| formula | symmetry | observed | theory | result |
|---|---|---|---|---|
| Ca4CoO6 | R-3c | - | HSE06 | computed direct band gap 2.93 eV |
| CuC4NH3I | P-1 | band gap = 2.28 eV (powder, diffuse reflectance) | HSE06 | computed direct band gap 1.94 eV; computed electronic band gap E_g with SOC included 1.82 eV |